Co2IrNb (space group P4/mmm), (110) plane strained biaxially by +0.8% by HSEsol (remark: without LO-TO splitting) → top zone-centre optical mode 265 cm^-1
BaAuAs (space group P-6m2) by DFT (PBEsol) (remark: without LO-TO splitting) → top zone-centre optical mode 154 cm^-1
WGe (space group P213) by MACE-MPA-0 (machine-learned potential) (remark: without LO-TO splitting) → top zone-centre optical mode 244 cm^-1
scheelite-type CaMoO4 (space group I41/a), +1.5% uniaxial strain along [110] by PET-OMAD-S (machine-learned potential) (remark: without LO-TO splitting) → top zone-centre optical mode 862 cm^-1 [lab value: unstrained CaMoO4 (I41/a): highest zone-centre phonon 877 cm⁻¹ (Raman spectroscopy)]
chalcopyrite MgSiN2 by HSE06 hybrid DFT (remark: without LO-TO splitting) → top zone-centre optical mode 900 cm^-1 [lab value: MgSiN2 (wurtzite-derived orthorhombic, Pna21): highest zone-centre phonon 1026 cm⁻¹ (powder, Raman)]
ZnPb3SeTe3 (space group Cm) by DFT (PBEsol) (remark: without LO-TO splitting) → top zone-centre optical mode 209 cm^-1
ordered PbS0.6Te0.4 (space group C2/m) by DFT (PBEsol) (remark: without LO-TO splitting) → top zone-centre optical mode 194 cm^-1
Co8Al3C (space group P422) by PET-OMat-S (machine-learned potential) (remark: without LO-TO splitting) → top zone-centre optical mode 521 cm^-1
PdCaF6 (space group Fm-3m), (111) plane strained biaxially by +1% by r2SCAN meta-GGA (remark: without LO-TO splitting) → top zone-centre optical mode 631 cm^-1
NbGeP (space group P4/nmm) by HSE06 hybrid DFT (remark: without LO-TO splitting) → top zone-centre optical mode 388 cm^-1
HfZrN2O (space group I4mm), at 3 GPa by r2SCAN meta-GGA (remark: without LO-TO splitting) → top zone-centre optical mode 802 cm^-1
magnetite (Fe3O4) (space group Fd-3m), under 5 GPa pressure by r2SCAN meta-GGA (remark: without LO-TO splitting) → top zone-centre optical mode 646 cm^-1 [lab value: Fe3O4 (cubic inverse spinel, Fd-3m) at ambient pressure: highest zone-centre phonon 668 cm⁻¹ (single crystal, Raman spectroscopy)]
In2YCsI4Br2 (space group P1), uniaxial [001] strain of +2%, laterally clamped by DFT (PBEsol) (remark: without LO-TO splitting) → top zone-centre optical mode 175 cm^-1
Ga2S3 (space group R-3c) by r2SCAN meta-GGA (remark: without LO-TO splitting) → top zone-centre optical mode 370 cm^-1 [lab value: Ga2S3 (Cc): highest zone-centre phonon 407 cm⁻¹ (powder, Raman scattering)]
SrPtO3 (space group Imma) by r2SCAN meta-GGA (remark: without LO-TO splitting) → top zone-centre optical mode 640 cm^-1
InNiRhCd (space group F-43m) by DFT (PBEsol) (remark: without LO-TO splitting) → top zone-centre optical mode 194 cm^-1